Computed values

| crystal | symmetry | system | theory | remark | result | experiment |
|---|---|---|---|---|---|---|
| BN | P63/mmc | started as NiAs type | vdW-DF-C09 | - | formation enthalpy 0.0 eV atom⁻¹ | BN (phase not stated): formation enthalpy -254.4 kJ/mol, or -1.318 eV/atom (298 K) |
| LiAgIn₂Se₄ | #82 | - | LDA | - | volume 26 Å³/atom | - |
| Ni2AgInSb | P3m1 | - | PBEsol | - | volume 17 Å³/atom | - |
| HAlO₂ | #31 | - | PBE+D3(BJ) | - | lowest optical-branch frequency at the BZ center (negative for an imaginary mode) 277.2 cm^-1; orientationally averaged electronic relative permittivity ε_r,∞ 3.188; mean long-wavelength refractive index 1.786 | HAlO2 (phase not stated): refractive index 1.624 (at 589 nm) |
| WReTe₄ | #187 | at 4.5 GPa | LDA | - | N(E) within ~0.2 eV of E_F 0.636 states/eV per atom | - |
| Co | Fm-3m | - | MEAM (force field) | - | incompressibility 195 GPa | bulk modulus 182 GPa (300 K) |
| In₆Ga₂Te₇S | #38 | +1% uniaxial strain along [100] | r²SCAN | - | strain energy 0.523 meV/atom; longitudinal stress in uniaxial tension (+) or compression (−) 0.562 GPa | - |
| KYAlTaO₆ | #99 | - | PBE | - | volume 12 Å³/atom | - |
| cubic CsPbCl3 | Pm-3m | - | PET-OMat-S (machine-learned potential) | - | volume 38 Å³/atom | volume 35.22 Å³/atom (diffraction) |
| Mo₂GaC MAX phase | - | - | revTPSS | - | formation enthalpy -0.2 eV atom⁻¹ | - |
| Ag₂CoSn | #6 | spins ferromagnetic | WC | doubtful: it includes the strain energy of another functional's geometry | formation enthalpy 0.2 eV atom⁻¹ | - |
| MnCuCd2 | P4/mmm | - | LDA | - | N(E) within ~0.2 eV of E_F 0.573 states/eV per atom; DOS spin polarization near E_F -48.51 %; highest spin moment of any atom 4.011 μ_B | - |
| NiCu | #65 | - | EAM (force field) | - | E − E(P4/nmm) 8.83 meV/atom | - |
| Na2H3CO4F | P21/m | - | r²SCAN | - | a-axis length 5.019 angstrom; lattice constant b 6.189 angstrom; unit cell dimension c 7.105 angstrom; ρ_calc 2.264 g/cm³; avg. NN distance r_NN 1.359 angstrom; β (conventional cell) 106.8 ° | - |
| Ba₃TaSn₂O₉ | #123 | on the lattice of Ba3TaTi2O9 | LAK | doubtful | N(E) within ~0.4 eV of E_F 0.117 states/eV per atom | - |
| Ga₃YN₄ | #156 | - | GW (G₀W₀@PBE) | - | calculated energy band gap 2.4 eV | - |